B19 TiPt (space group Pmma), (001) face, 14.5 Å film
functional: r²SCAN
remark: doubtful: it includes the strain energy of another functional's geometry
surface energy: 1.9 J m⁻²

Co2NiSi6 (space group P-3m1), (11-20) face, 3.8 Å film
functional: r²SCAN
density of electronic states g(E) within roughly 0.2 eV on either side of the Fermi level: 0.438 states/eV per atom

ordered WSe1.5Te0.5 (space group C2/m)
functional: LAK
harmonic average of the effective mass of holes over crystal directions: 0.913 m0

tetragonal scheelite bismuth orthovanadate, neutral Bi vacancy, 24-atom cell
functional: LDA
total magnetic moment per cell: 1 Bohr magnetons
maximum spin magnetic moment on a single atom: 0.450 Bohr magnetons

TiPtSi (space group F-43m)
functional: PBE
lattice constant a: 5.899 Å
ρ_calc: 8.768 g/cm3
mean nearest-neighbor separation: 2.554 Å
shortest nearest-neighbor distance: 2.554 Å

Ga3P2As (space group I-4m2), (100) face, 5.8 Å film
functional: PBE
electron affinity: 4.9 eV

ordered Al0.5Ga0.5P (space group P-4m2)
functional: LDA
highest Gamma-point phonon wavenumber of the calculated cell: 447.2 1/cm

ZrTi2 (space group P6/mmm)
functional: PET-OMat-S (machine-learned potential)
volume: 19 A^3/atom

CaCdI4 (space group P2/m), sheet, 1 layer
functional: r²SCAN+rVV10
calculated smallest direct gap: 3.050 eV

Ta2NbGe6 (space group C222), (001) surface, 6.8 Å film
functional: PBE
electron work function: 4.4 eV

NbO2, sheet
functional: optB88-vdW
electron work function: 7.6 eV

TaNbCN (space group R3m), neutral Ta on the Nb site, 28-atom cell, from the pure elements
functional: SevenNet-0 (machine-learned potential)
defect formation enthalpy ΔH_f: -0.2 eV

TiSSe (space group P3m1), substitutional Sb impurity at the Se site (site 2 of 3), 16.7% Sb
functional: LDA (VWN)
density of electronic states g(E) within roughly 0.4 eV on either side of the Fermi level: 0.350 states/eV per atom

hexagonal La2O3 (space group P-3m1), neutral La interstitial, 30-atom cell, O-rich
functional: RPBE
remark: doubtful: it includes the strain energy of another functional's geometry
defect formation enthalpy ΔH_f: 14.4 eV

InCu3O2 (space group R-3m), substitutional Pb impurity at the Cu site, 16.7% Pb
functional: PBEsol
remark: doubtful
density of electronic states g(E) within roughly 0.4 eV on either side of the Fermi level: 0.222 states/eV per atom

LiAgSe (space group P2_1)
functional: PBE
calculated band gap: 0.0 eV

Li2AgSn2 (space group I4_1/amd), (001) face, 14.9 Å film
functional: PET-MAD-S 1.6 (machine-learned potential)
surface energy: 1.1 J m⁻²

ordered Hf0.5Ti0.5O2 (space group Pmc2_1), (110) face, 10.7 Å film
functional: PBEsol
mean nearest-neighbor separation: 1.872 Å
film thickness t from the outermost nuclear positions: 9.362 Å
shortest nearest-neighbor distance: 1.786 Å

gold (space group Im-3m)
functional: PBEsol
volume: 17 A^3/atom
observed: Au (Fm-3m): volume 16.88 Å³/atom (293 K, diffraction)

Ge4Si (space group I-4m2), Al substituting for Ge (site 2 of 5), 12.5% Al
functional: PBE
lattice constant a: 4.006 Å
lattice constant c: 28.99 Å
average distance from the dopant site to its 4 nearest neighbors: 2.516 Å
per-atom volume change ΔV/V_0: 1.013 %

beryllia (space group P4_2/mnm), neutral Be vacancy, 32-atom cell
functional: RPBE+D3
calculated largest spacing between adjacent energy levels near the Fermi level: 6.994 eV
calculated HOMO-LUMO gap: 0.000 eV
observed: undoped BeO (P63mc): band gap 10.6 eV

α-cristobalite-like carbon dioxide (space group P4_12_12), (001) face, 16.9 Å film
functional: B3LYP
ionisation energy: 10.7 eV

B31 nickel monosilicide
functional: PBE
density of electronic states g(E) within roughly 0.2 eV on either side of the Fermi level: 0.259 states/eV per atom

ordered HfGe0.5Si0.5O4 (space group I-4m2), substitutional N impurity at the O site (next to 1 Si), 12.5% N
functional: PBE
total magnetic moment per cell: 1 Bohr magnetons
maximum spin magnetic moment on a single atom: 0.514 Bohr magnetons